Calculated properties

Q: What does DFT-r2SCAN give for ZnAl2O4 spinel [Fd-3m] (remark: without LO-TO splitting)?
A: The highest optical phonon frequency at Γ is 781 cm^-1.
In experiments on ZnAl2O4 (Fd-3m), the highest zone-centre phonon is 758 cm⁻¹ (single crystal, Raman).

Q: What does DFT-PBEsol give for Ti2Rh2Co3Ni [Fmmm] (+1.2% uniaxial strain along [001]) (remark: without LO-TO splitting)?
A: The highest optical phonon frequency at Γ is 291 cm^-1.